PBE gives the neutral v_As defect in Hf₃As₂S₃ (space group P6̄2m, no. 189) (24-atom supercell, referenced to the pure elements) (remark: doubtful: it includes the strain energy of another functional's geometry) a ΔEf of 1.53 eV.
PBEsol predicts that the Ga_Ge defect (next to 1 Ge and 3 Sn) in ordered Ge₀.₇₅Sn₀.₂₅ (space group P3m1, no. 156) (site fraction 1/27) has an energy of substitution of 0.05 eV.
PBEsol gives the As_S defect in Cd₃S₂Se (space group P3̄m1, no. 164) (site fraction 1/8) (remark: doubtful: the average over energy may be far from the value at the Fermi level itself, and can even change the other way) a density of states within about 0.4 eV of the Fermi energy of 0.272 states/eV per atom.
PBEsol gives a neutral Mo vacancy in WMoS2Se2 (space group P-6m2) (24-atom cell, from the pure elements) (remark: doubtful: it includes the strain energy of another functional's geometry) a ΔEf of 6.86 eV.
PET-OMat-S (machine-learned potential) predicts that FeCo₂Si₆(101̄0) (space group P3̄m1, no. 164) (t_film = 13.0 Å) has a surface energy γ of 1.70 J m-2.
When SnSSe (alloy, P-3m1) is measured, the band gap is 1.59 eV (nanostructure, diffuse reflectance). r2SCAN+rVV10 gives 1T-SnSSe a calculated band gap Eg of 1.20 eV.
PET-OMat-S+D3(BJ) (machine-learned potential) gives Cs₄WSeO₆ (space group P3, no. 143) a V/N of 27.1 Å3/atom.
PBEsol gives NaAs(100) (space group P2₁2₁2₁, no. 19) (t_film = 14.8 Å) a mean nearest-neighbor separation of 2.685 Å, a slab thickness d between the centres of the outermost atoms of 13.33 Å and a minimum atomic pair distance r_min of 2.357 Å.
PBE predicts that the C_Si defect in MnP-type palladium monosilicide (site fraction 1/16) has a lattice parameter a of 5.671 Å, a lattice constant b of 3.354 Å, a unit-cell parameter c of 6.387 Å, a ⟨dNN⟩ (dopant site, 8-fold coordination) of 2.623 Å and a relative change in volume per atom of 0.912 %.
PET-OMat-S (machine-learned potential) gives ordered Al₀.₅In₀.₅B₃N₄ (space group Cm, no. 8) a transverse wave speed cT in a polycrystalline solid of 5.366 km s⁻¹ and a Debye temperature from elastic wave velocities of 875.9 K.
PBE predicts that Pd2GeSi (space group Pmc21) has a density of states within about 0.2 eV of the Fermi energy of 0.253 states/eV per atom.
PBEsol predicts that the neutral v_Al defect (next to 8 Al, 2 Nb and 2 Ti) in TiNbAl₆ (space group C2/m, no. 12) (24-atom supercell, referenced to the pure elements) has a ΔEf of 2.54 eV.
PBEsol gives the Zr_Y defect in lanthanum yttrium oxide (LaYO₃) (space group P3m1, no. 156) (site fraction 1/6) a lattice parameter a of 3.772 Å, a unit-cell parameter c of 5.901 Å, a ⟨dNN⟩ (dopant site, 4-fold coordination) of 2.051 Å and a relative change in volume per atom of -0.793 %.
r²SCAN predicts that AgCu₂Sn(100) (space group Pmn2₁, no. 31) (t_film = 8.9 Å) (remark: doubtful: it includes the strain energy of another functional's geometry) has a surface energy γ of 0.80 J m-2.
LDA predicts that a neutral Si vacancy (next to 4 Si) in SnSi3 (space group Pmn21) (32-atom cell, Sn-rich) (remark: doubtful: it includes the strain energy of another functional's geometry) has a ΔEf of 2.44 eV.
LDA predicts that InAlNSb (space group R3m, no. 160) has a lattice parameter a of 3.836 Å, a unit-cell parameter c of 19.63 Å, a theoretical density of 5.527 g cm⁻³, a mean nearest-neighbor separation of 2.140 Å and a minimum atomic pair distance r_min of 1.847 Å.
LDA predicts that the neutral v_Se defect in ordered Zr₀.₅Ti₀.₅SSe (space group P3̄m1, no. 164) (periodic cell with 24 atoms) (remark: doubtful: the average over energy may be far from the value at the Fermi level itself, and can even change the other way) has a density of states within about 0.4 eV of the Fermi energy of 0.389 states/eV per atom.
revTPSS gives ordered Ta₀.₂₅Nb₀.₇₅N (space group Pmm2, no. 25) (remark: doubtful: it includes the strain energy of another functional's geometry) an enthalpy of formation of -1.24 eV/atom.
Experiment gives undoped NaBr (Fm-3m) a band gap of 7.1 eV. PBEsol gives the Pb_Na defect in rocksalt sodium bromide (space group Fm3̄m, no. 225) (site fraction 1/16) a calculated max. energy gap near EF of 3.909 eV and a calculated HOMO-LUMO energy gap ΔEHL of 0.000 eV.
PBE predicts that RuVF6Cl2 (space group Fm-3m) (remark: doubtful: a missing or small moment may come from starting with too little spin, or none) has a density of states within about 0.4 eV of the Fermi energy of 1.338 states/eV per atom.
PBE+D3(BJ) gives the (111) surface of antifluorite Rb2Se (space group Fm-3m) (9.2 Å film) an IP of 2.95 eV.
LDA predicts that the (010) surface of HfWO4 (space group Cmmm) (13.9 Å film) (remark: doubtful: it includes the strain energy of another functional's geometry) has a surface energy γ of 1.21 J m-2.
r²SCAN gives a film, in (001) orientation, of dicalcium cuprate (Ca₂CuO₃) (roughly 12 angstroms thick) (remark: doubtful) a density of states within about 0.2 eV of the Fermi energy of 0.112 states/eV per atom.
PBE predicts that the neutral Si_Nb defect in NbSi₃C₄ (space group P3m1, no. 156) (periodic cell with 32 atoms) has a density of states within about 0.4 eV of the Fermi energy of 0.193 states/eV per atom.
PBE predicts that Si₂CGe (space group P3m1, no. 156) has a density of states within about 0.4 eV of the Fermi energy of 0.223 states/eV per atom.
HSE06@PBE predicts that β-germanium nitride(0001) (t_film = 6.2 Å) has an E_vac − E_CBM of 4.83 eV.
rev-vdW-DF2 predicts that the neutral Pb_S defect (4-fold site) in PbZnS₂ (space group P6₃mc, no. 186) (periodic cell with 32 atoms) (remark: doubtful) has a net spin magnetization integrated over the cell of 0.220 Bohr magnetons and a largest local spin magnetic moment μ_spin of 0.058 Bohr magnetons.
LDA predicts that ordered NiGe₀.₅Si₀.₅(110) (space group Pmm2, no. 25) (t_film = 4.5 Å) has a density of states within about 0.2 eV of the Fermi energy of 0.410 states/eV per atom.
PBEsol predicts that MnAu₄(110) (space group I4/m, no. 87) (t_film = 13.6 Å) has a surface energy γ of 1.42 J m-2.
optB86b-vdW gives a sheet of InGaSSe (space group R3m) (3 layers) an E_vac − E_CBM of 4.91 eV.
MACE-MPA-0 (machine-learned potential) predicts that Al₅GaN₆ (space group P31m, no. 157) has a V/N of 10.8 Å3/atom.
LDA gives the Ag_Au defect in gold (Au) (space group Fm3̄m, no. 225) (site fraction 1/27) (remark: doubtful) a density of states within about 0.4 eV of the Fermi energy of 0.278 states/eV per atom.